Simulation summary

compound; symmetry; system; theory; remark; result; expt.
ordered Ge0.5Si0.5C; P-6m2, hexagonal; -; rev-vdW-DF2; -; cell volume per atom 15.1 Å3/atom; -
WNi; P4/mmm, tetragonal; -; PET-OMat-S (machine-learned potential); without LO-TO splitting; highest optical phonon frequency at Γ 218 cm^-1; -
SrHgPBr; Pmm2, orthorhombic; -1% [010] uniaxial strain; MACE-MPA-0+D3(BJ) (machine-learned potential); -; "energy relative to the unstrained structure 0.794 meV/atom; σ_uniaxial (tensile > 0) -0.833 GPa"; -
NiAgSn8; C222; -; SevenNet-l3i5 (machine-learned potential); -; cell volume per atom 25.1 Å3/atom; -
Li3Zn2SbO6; C2/m; -; PET-OMat-S (machine-learned potential); -; cell volume per atom 10.0 Å3/atom; -
LuF3; P-3m1, trigonal; strained +1.5% in shear between [1-100] and [11-20]; DFT-PBEsol; -; "lowest zone-center optical phonon frequency (negative if imaginary) 126.0 cm^-1; average high-frequency dielectric constant 2.473; n_avg (long-wavelength limit, mean over directions) 1.572"; unstrained LuF3 (Pnma): electronic permittivity = 2.529 (along a, 295 K, polarized infrared reflectance), refractive index = 1.525 (at 589 nm, only one index listed)
W2MoO9; Cmmm; -1.2% uniaxial strain along [010]; PET-OMAD-S (machine-learned potential); -; cell volume per atom 14.9 Å3/atom; -
GaAlSb2; Pmc21; -; DFT-PBE; -; cell volume per atom 30.1 Å3/atom; -
HfTaSiGe; Pmn21, orthorhombic; -; LDA (VWN); -; near-Fermi-level density of states (DOS, window half-width ≈ 0.2 eV) 0.531 states/eV per atom; -
ordered InTe0.5Se0.5; R3m, rhombohedral; -; LDA+SOC; doubtful: the gap is so narrow that the bands may be crossed or inverted; theoretical E_g 0.03 eV; -
hedenbergite (CaFeSi2O6); -; -2.25% [001] uniaxial strain; DFT-PBEsol; -; cell volume per atom 10.9 Å3/atom; unstrained CaFeSi2O6 (C2/c): volume = 11.35 Å³/atom (diffraction)
CsCl-type NiAl; -; -; DFT-PBE; -; cell volume per atom 12.1 Å3/atom; volume = 11.96 Å³/atom (diffraction)
Mn3Co2Ni; P4/mmm, tetragonal; -; SevenNet-l3i5 (machine-learned potential); -; incompressibility 79 GPa; -
ordered In0.25Ga0.75P0.75Sb0.25; Pmm2, orthorhombic; under uniaxial strain of +2.4% in the [100] direction, other dimensions fixed; GFN1-xTB (tight binding); -; "energy relative to the unstrained structure 4.711 meV/atom; σ_uniaxial (tensile > 0) 2.528 GPa"; -
Zr2Nb2MoC5; R-3m, rhombohedral; -; PET-OMat-S (machine-learned potential); -; lowest zone-center optical phonon frequency (negative if imaginary) 70.99 cm^-1; -
CaF2-type NiSi2; -; +3% [001] uniaxial strain; DFT (LDA); -; cell volume per atom 12.9 Å3/atom; unstrained NiSi2 (Fm-3m): volume = 13.17 Å³/atom (diffraction)
Nb3CN2; C2/m; -1.5% biaxial strain in the (001) plane; PET-OMAD-S (machine-learned potential); -; cell volume per atom 10.5 Å3/atom; -
B1 InN; -; (001) plane strained biaxially by -1.5%; DFT-PBEsol; -; "crystallographic density D_x 8.653 g/cm3; mean nearest-neighbour distance 2.290 angstrom; minimum first-shell distance around In 2.290 angstrom; maximum first-shell bond length around indium 2.357 angstrom; lattice strain Δd/d_0 of the (001) planes 1.361 %"; unstrained InN (P63mc): density = 6.9 g/cm³
NbMoS3Se; P3m1, trigonal; 1.5 GPa; GFN1-xTB (tight binding); -; cell volume per atom 16.8 Å3/atom; -
ScN; P63/mmc, hexagonal; -; SevenNet-l3i5 (machine-learned potential); without LO-TO splitting; highest optical phonon frequency at Γ 430 cm^-1; ScN (Fm-3m): highest zone-centre phonon = 340.7 cm⁻¹ (film, spectroscopic ellipsometry)
SrTiO3; P4mm; at 5 GPa; DFT-PBEsol; doubtful; lowest zone-center optical phonon frequency (negative if imaginary) 70.90 cm^-1; -
MgZnAl4O8; F-43m; +1.5% biaxial strain in the (001) plane; DFT-PBE; -; cell volume per atom 9.9 Å3/atom; -
TiSi2C2Sn; P3m1; at 2 GPa; vdW-DF; doubtful; spin polarization P close to the Fermi level 25.29 %; -
InS; -; sheet; HSE06@PBE; -; conduction band minimum below the vacuum level 4.14 eV; -